[DFT-LDA] AlB5P6 (space group Amm2): density of states within about 0.4 eV of the Fermi energy = 0.066 states/eV per atom
[HSE06@PBE] wurtzite BeSe (space group P63mc), -3% biaxial strain in the (0001) plane: calculated smallest direct gap = 4.956 eV [measured: unstrained BeSe (zincblende, F-43m): smallest direct gap = 5.5 eV (direct gap at zone centre)]
[SevenNet-0+D3(BJ) (machine-learned potential)] HgO3Zn2 (space group R3, No. 146): isotropic shear modulus μ (Hill approximation) = 24.61 GPa, Young's modulus (Voigt–Reuss–Hill average) = 68.66 GPa, single-crystal elastic constant C11 = 134.1 GPa, single-crystal elastic constant C12 = 89.38 GPa, single-crystal elastic constant C13 = 88.42 GPa, single-crystal elastic constant C33 = 191.0 GPa
[GGA-PBEsol] PbSnTe2 (space group P4/nmm, No. 129): volume per atom = 32.3 Å³ per atom
[MACE-MPA-0 (machine-learned potential)] AlLa5O9 (space group R3, No. 146): bulk modulus = 103 GPa
[RPBE] zincblende copper monochloride (space group F-43m, No. 216), starting from the zincblende phase: volume per atom = 21.4 Å³ per atom [measured: volume = 19.90 Å³/atom (diffraction)]
[WC] hafnium germanate (space group Cmmm, No. 65): lowest ω_opt(Γ) (< 0 if imaginary) = 114.3 cm⁻¹
[PBE+D3] KInCu2O4 (space group Amm2): volume per atom = 13.4 Å³ per atom